Simulation summary

Formula & Space group & System & Functional & Remark & Result & experimental value \\
\hline
NaHgP & P4/nmm & - & MACE-MPA-0 (machine-learned potential) & - & elastic stiffness constant C44 10.51 GPa; isotropic Poisson ratio (VRH) 0.438; aggregate compressional wave velocity V_P 2.798 km s⁻¹; transverse wave speed c_T in a polycrystalline solid 0.928 km s⁻¹; Θ_D (elastic) 109.4 K & - \\
NaLiTa2O6 & #155 & - & PBEsol & without LO-TO splitting & highest Γ-point phonon frequency 929 cm^-1 & - \\
zinc-blende GaSb & - & - & MS2 & - & average volume per atom 29 Å^3/atom & - \\
TlTaS3 & Pnma & - & HSE06@PBE & - & computed minimum direct band gap 1.280 eV & band gap = 0.78 eV (chain structure of edge-sharing double octahedra, powder, optical measurement) \\
HfZr5N6 & #12 & - & MACE-MPA-0 (machine-learned potential) & without LO-TO splitting & highest Γ-point phonon frequency 480 cm^-1 & - \\
IrAu3N & #221 & lattice fixed to that of IrCu3N & r2SCAN & - & computed band-gap energy 0.0 eV & - \\
BeMg3Hg3Te7 & #160 & - & SevenNet-0 (machine-learned potential) & - & softest optical mode frequency at q = 0 (negative if unstable) 14.15 cm^-1 & - \\
K3TaO8 & #121 & ε_biax = -1.5% in the (001) plane & LDA & doubtful & directional harmonic mean hole mass ⟨1/m_h*⟩⁻¹ 3.406 m₀ & - \\
ScCr4Sb2 & P42nm & - & PBE & - & largest single-site spin moment (m_max) 0.880 μB & - \\
SnGeS3Se & #46 & ε_biax = +1.5% in the (001) plane & PET-OMAD-S (machine-learned potential) & - & average volume per atom 22 Å^3/atom & - \\
antiperovskite Ca3PbO & #221 & - & CHGNet 0.3.0 (machine-learned potential) & - & Hill shear modulus 19.01 GPa; Young's modulus E in the Hill approximation 51.83 GPa; elastic stiffness constant C11 85.32 GPa; elastic stiffness constant C12 51.99 GPa; elastic stiffness constant C44 20.76 GPa; isotropic Poisson ratio (VRH) 0.363 & - \\
B3 AlP & - & - & PBEsol & without LO-TO splitting & highest Γ-point phonon frequency 436 cm^-1 & zone-centre TO phonon = 54.5 meV (zincblende) \\
clinoenstatite (MgSiO3) & - & - & PBE & - & average volume per atom 11 Å^3/atom & volume = 10.46 Å³/atom (diffraction) \\
Ge8SSe3Te4 & #12 & - & PBEsol & - & ρ 6.080 g/cm³; average nearest-neighbor distance 2.801 Å; lattice parameter a 13.94 Å; unit-cell parameter b 8.083 Å; c-axis lattice parameter 6.999 Å; lattice parameter β (conventional cell) 109.5 ° & - \\
ThIrIn & #189 & - & PBEsol & - & softest optical mode frequency at q = 0 (negative if unstable) 74.00 cm^-1 & - \\
TiWSi4 & #38 & - & LAK & - & density of electronic states g(E) within roughly 0.2 eV on either side of the Fermi level 0.464 states/eV per atom & - \\